Calculated properties

With PBE, we obtain for O$_6$PbSr$_2$Ti in Fm$\bar{3}$m (fixed Ba$_2$TiPbO$_6$ cell) (remark: doubtful) an average high-frequency dielectric constant of 6.094.
Calculations on K4SnTe4 in P-43m with PBEsol yield a mean atomic volume of 40.4 Å³ per atom.
Calculations on CHfN$_2$Zr$_2$ in P3m1 (under 2 GPa pressure) with PBE yield a mean atomic volume of 12.2 Å³ per atom.
Calculations on zuktamrurite (iron diphosphide) with HSE06 yield a calculated direct gap E$_g$,dir of 1.984 eV.
With AM05+U, we obtain for nickelous oxide (NiO) in R$\bar{3}$m ((0001) biaxial strain, ε = +3%) a magnetic moment of 0.00 Bohr magnetons per atom.
With PBEsol, we obtain for a sheet of MgFeClBr3 (+4% uniaxial strain in its plane, at right angles to a shortest lattice vector, other dimensions held) a magnetic moment of 0.67 Bohr magnetons per atom.
With PBE, we obtain for calcium selenate (CaSeO$_4$) in F$\bar{4}$3m (remark: doubtful) a reciprocal of the direction-averaged inverse hole effective mass of 1.905 m_e.
Calculations on HfNTi in Pmn2$_1$ ((010) plane strained biaxially by +2.4%, remaining dimensions unchanged) with PBE yield an electronic density of states near the Fermi level (within about 0.2 eV) of 0.484 states/eV per atom.
With PBEsol, we obtain for copper(I) perrhenate (CuReO$_4$) in Fd$\bar{3}$m a reciprocal of the direction-averaged inverse hole effective mass of 3.373 m_e.
When unstrained TiO2 (anatase, I41/amd) is measured, the smallest direct gap is 3.5 eV. With PBE, we obtain for bronze-phase titanium(IV) oxide (uniaxially strained by +2.4% along [001]) a calculated direct gap E$_g$,dir of 2.904 eV.
In experiments on unstrained SiO2 (P42/mnm), the volume is 7.75 Å³/atom (diffraction). With PBEsol, we obtain for stishovite (silicon(IV) oxide) (uniaxially strained by +4.5% along [110]) a mean atomic volume of 8.2 Å³ per atom.
With PBE+D3(BJ), we obtain for Nb3MoS5Se3 in Pm an enthalpy of formation of -1.01 eV per atom.
With PBEsol, we obtain for Co$_2$P$_2$Sr in I4/mmm (uniaxially strained by +1.6% along [001]) a magnetic moment of 0.11 Bohr magnetons per atom.
With PET-OMat-S (machine-learned potential), we obtain for Al$_2$NP in R3m (uniaxially strained by +1.6% along [1$\bar{1}$00]) (remark: without LO-TO splitting) a highest Γ-point phonon frequency of 631 cm-1.
With r2SCAN, we obtain for HgZn5Te6 in Cm (-1% biaxial strain in the (100) plane) a reciprocal of the direction-averaged inverse hole effective mass of 0.211 m_e, a strain energy of 1.980 meV per atom and an average in-plane stress (tensile positive) of -1.035 GPa.
With EAM (force field), we obtain for Mo$_5$Ta in P2/m (uniaxially strained by +3% along [010]) a mean atomic volume of 16.1 Å³ per atom.